Simulation summary

## orthorhombic InVO₄, [100] axis strained by +1.6%, remaining dimensions unchanged
LDA results
calculated smallest valence-to-conduction band gap at the same k-point: 3.012 eV

## Cs₂AgCl₇ (I4/mmm), +0.8% uniaxial strain parallel to [001]
DD-RSH-CAM results
calculated smallest valence-to-conduction band gap at the same k-point: 2.507 eV

## Ag₂CaGeCl₆ (R3)
DD-RSH-CAM results
calculated smallest valence-to-conduction band gap at the same k-point: 5.907 eV

## Pt2Te2ClF3 (P1)
r2SCAN+rVV10 results
calculated smallest valence-to-conduction band gap at the same k-point: 1.680 eV

## PbSnO₃ (R3̄c)
QSGW results
calculated smallest valence-to-conduction band gap at the same k-point: 4.647 eV
observed: PbSnO3 (Fd-3m): band gap 2.8 eV (powder, UV-vis diffuse reflectance)

## Cs₂Ag₂TiSe₄ (C222)
LDA results
calculated smallest valence-to-conduction band gap at the same k-point: 1.643 eV

## KTlSeS (Ima2), +2.25% uniaxial strain parallel to [010]
HISS+SOC results
calculated smallest valence-to-conduction band gap at the same k-point: 2.389 eV

## V₄Co₄SiGe₃ (P4̄3m), P = 16 GPa
HSE06 results
calculated smallest valence-to-conduction band gap at the same k-point: 2.010 eV

## Ca2SnF8 (C2/m)
HSE06 results
calculated smallest valence-to-conduction band gap at the same k-point: 7.080 eV

## GaO (Imm2), [010] axis strained by +1%, remaining dimensions unchanged
vdW-DF3-opt1 results
calculated smallest valence-to-conduction band gap at the same k-point: 1.462 eV

## trigonal Se, +1.5% uniaxial strain parallel to [11̄00]
rVV10 results
remark: doubtful: it relaxed to a cell whose proportions differ from the given one's by over 8%
calculated smallest valence-to-conduction band gap at the same k-point: 0.670 eV
observed: unstrained Se (P3221): smallest direct gap 1.95 eV (at an unstated temperature)

## ScGaAl₂N₄ (P4mm)
optB88-vdW results
calculated smallest valence-to-conduction band gap at the same k-point: 0.789 eV